First-principles data

When HfMoCN in No. 6 is calculated with PET-OMat-S (machine-learned potential), the average volume per atom is 11.9 Å³/atom.
We ran PBE+D3(BJ) on Li2PbGeTe4 in No. 82 and found that its average volume per atom is 33.9 Å³/atom.
We ran DFT (LDA) on face-centered cubic copper and found that its average volume per atom is 11.1 Å³/atom. When Cu (Fm-3m) is measured, the volume is 11.81 Å³/atom (diffraction).
When CdZnO2 in Cm (-2% biaxial strain in the (001) plane) is calculated with DFT-PBEsol, the average volume per atom is 13.5 Å³/atom.
We ran Stillinger-Weber (force field) on CdZn5S6 in P3m1 (at 1 GPa) and found that its average volume per atom is 20.3 Å³/atom.
We ran PET-OMAD-S (machine-learned potential) on Cd4CCl4 in No. 139 and found that its average volume per atom is 18.6 Å³/atom.
We ran MACE-MPA-0 (machine-learned potential) on MgZnO2 in No. 12 and found that its average volume per atom is 9.9 Å³/atom.
We ran PET-OMAD-S+D3(BJ) (machine-learned potential) on Y8O8STe3 in P4/mmm and found that its average volume per atom is 17.3 Å³/atom.
We ran PET-OMat-S (machine-learned potential) on CdSnPSb in No. 160 and found that its average volume per atom is 31.3 Å³/atom.
When Ge3Si3N8 in No. 6 (+0.8% biaxial strain in the (010) plane) is calculated with DFT-PBEsol, the average volume per atom is 11.5 Å³/atom.
We ran MACE-MPA-0 (machine-learned potential) on Al6N5As in No. 8 and found that its average volume per atom is 12.3 Å³/atom.
When ZrReSe3Te in P3m1 (at 6 GPa) is calculated with r2SCAN+D3(BJ), the average volume per atom is 21.6 Å³/atom.
When AlBN2 in P-62m (at 1 GPa) is calculated with rev-vdW-DF2, the average volume per atom is 10.8 Å³/atom.
We ran MACE-MPA-0 (machine-learned potential) on LaTi3Si4 in No. 6 (-1.2% biaxial strain in the (010) plane) and found that its average volume per atom is 17.4 Å³/atom.
We ran PET-OMat-S (machine-learned potential) on GdScTe2 in No. 166 (-1.6% uniaxial strain along [1-100]) and found that its average volume per atom is 28.0 Å³/atom.
We ran PET-MAD-S 1.6 (machine-learned potential) on In4GaAlP6 in Pm (+3% uniaxial strain along [100]) and found that its average volume per atom is 24.2 Å³/atom.
We ran LAK on HfMn in P-6m2 (remark: not the ground state) and found that its average volume per atom is 20.2 Å³/atom.
When CeNi4Ge in No. 65 is calculated with MACE-MPA-0 (machine-learned potential), the average volume per atom is 14.3 Å³/atom.
We ran DFT-PBE on Cs4TiGeCl12 in R-3m and found that its average volume per atom is 33.1 Å³/atom.
When fcc cesium is calculated with PET-OMat-S (machine-learned potential), the average volume per atom is 116.4 Å³/atom. As measured, Cs (Im-3m) has a volume of 111.66 Å³/atom (78 K, diffraction).
We ran DFT-PBEsol on MgAu6Zn in P4/mmm and found that its average volume per atom is 16.5 Å³/atom.
When Ru3RhCo2Al6 in No. 8 (-2.4% biaxial strain in the (001) plane) is calculated with DFT-PBEsol, the average volume per atom is 12.2 Å³/atom.
We ran DFT (r2SCAN) on AuBSe2 in No. 156 and found that its average volume per atom is 20.3 Å³/atom.
When cobalt monosilicide in No. 225 is calculated with DFT (LDA), the average volume per atom is 12.0 Å³/atom.
When CuAu-I AlGaAs2 is calculated with PET-OMAD-S (machine-learned potential), the average volume per atom is 22.8 Å³/atom.
We ran DFT-PBEsol on Mg3ZnSe4 in No. 156 and found that its average volume per atom is 25.2 Å³/atom.
We ran SevenNet-l3i5+D3(BJ) (machine-learned potential) on CdHg2Zn3Te6 in No. 8 and found that its average volume per atom is 31.6 Å³/atom.
When PbSnAs2 in No. 160 is calculated with DFT-PBE, the average volume per atom is 32.6 Å³/atom.
When MgCu4S5 in No. 160 is calculated with DFT-PBE, the average volume per atom is 18.8 Å³/atom.
We ran rev-vdW-DF2 on W4SeTe7 in No. 156 and found that its average volume per atom is 24.8 Å³/atom.
We ran BLYP on HfZrO4 in P-4m2 and found that its average volume per atom is 11.9 Å³/atom.
We ran DFT-PBE on vanadium in No. 229 and found that its average volume per atom is 13.5 Å³/atom. As measured, it has a volume of 13.85 Å³/atom (300 K, diffraction).